DFT results

When iron on the indium site in rock-salt InN (substituted fraction x = 1/16) is calculated with GW (G0W0 from r²SCAN), the computed widest gap in the density of states around EF is 0.438 eV and the computed occupied-unoccupied gap is 0.438 eV. Measurements on InN (phase not stated) find a band gap of 0.7 eV (298 K, low doping, approximate).
We ran r2SCAN on Ge6S3SeTe2 (P1) and found that its computed widest gap in the density of states around EF is 0.266 eV and its computed occupied-unoccupied gap is 0.266 eV.
We ran DSH on a neutral O interstitial in NaAlPO4F (C2/c) (48-atom cell) and found that its computed widest gap in the density of states around EF is 10.23 eV and its computed occupied-unoccupied gap is 10.23 eV.
When a neutral Cd vacancy (next to 3 Se and 1 Te) in MgCd4Se2Te3 (Cm) (30-atom cell) is calculated with HSE12s (remark: doubtful: the moment doesn't fit the electron count, so bands are partly filled on this k-mesh), the computed widest gap in the density of states around EF is 1.488 eV, the computed occupied-unoccupied gap is 0.000 eV, the total spin moment per cell is 1 μ_B and the max. atomic spin moment ms is 0.334 μ_B.
We ran HSE06 on platinum on the nickel site in NiC2O4 (P2_1/c) (substituted fraction x = 1/4) (remark: not the ground state) and found that its computed widest gap in the density of states around EF is 2.702 eV, its computed occupied-unoccupied gap is 2.702 eV, its total spin moment per cell is 6 μ_B and its max. atomic spin moment ms is 1.756 μ_B.
When a neutral tellurium-on-sulfur antisite (site 2 of 2) in Cd6S2SeTe3 (P3m1) (supercell size: 36 atoms) is calculated with r²SCAN+D3(BJ), the computed widest gap in the density of states around EF is 0.675 eV and the computed occupied-unoccupied gap is 0.675 eV.
When lanthanum on the scandium site in a sheet of InScS3 (substituted fraction x = 1/4) is calculated with r2SCAN, the computed widest gap in the density of states around EF is 2.340 eV and the computed occupied-unoccupied gap is 2.340 eV.
When TiZr2SiO8 (Cmm2) is calculated with HSEsol, the computed widest gap in the density of states around EF is 3.850 eV and the computed occupied-unoccupied gap is 3.850 eV.
We ran r2SCAN on Bi2TiO5 (Cmc21) and found that its computed widest gap in the density of states around EF is 3.138 eV and its computed occupied-unoccupied gap is 3.138 eV.
When a neutral oxygen vacancy defect (site 1 of 5) in Lu2Si2O7 (P2_1/m) (supercell size: 44 atoms) is calculated with HISS, the computed widest gap in the density of states around EF is 5.279 eV and the computed occupied-unoccupied gap is 5.279 eV. In experiments on undoped Lu2Si2O7 (C2/m), the optical gap is 7.15 eV (10 K, exciton peak in synchrotron VUV luminescence excitation).
We ran r²SCAN+D3(BJ) on a neutral aluminum-on-selenium antisite in AlSeAt (C2/m) (supercell size: 36 atoms) and found that its computed widest gap in the density of states around EF is 0.731 eV and its computed occupied-unoccupied gap is 0.731 eV.
We ran PBE0 on chlorine on the iodine site (site 1 of 2) in PbBa4SeI2 (P2/m) (substituted fraction x = 1/8) (remark: doubtful) and found that its computed widest gap in the density of states around EF is 0.846 eV and its computed occupied-unoccupied gap is 0.846 eV.
When germanium on the lead site (next to 3 S and 3 Te) in Pb7S2Te5 (P-1) (substituted fraction x = 1/14) is calculated with SCAN+rVV10 (remark: doubtful: the cells may differ in a second way, such as a distortion that only some of them made, so their differences needn't come from the stated change), the computed widest gap in the density of states around EF is 0.878 eV and the computed occupied-unoccupied gap is 0.878 eV.
We ran HSE06 on TlNaCs2F6 (Fm-3m) and found that its computed widest gap in the density of states around EF is 5.701 eV and its computed occupied-unoccupied gap is 5.701 eV.
When hexagonal InYO3 (P6_3cm) is calculated with PBE0, the computed widest gap in the density of states around EF is 4.327 eV and the computed occupied-unoccupied gap is 4.327 eV. As measured, it has a band gap of 3.8 eV (powder, diffuse reflectance edge).
We ran r²SCAN+rVV10 on sulfur on the chlorine site (site 2 of 3) in TiN3Cl3 (P-1) (substituted fraction x = 1/12) and found that its computed widest gap in the density of states around EF is 1.090 eV and its computed occupied-unoccupied gap is 1.090 eV.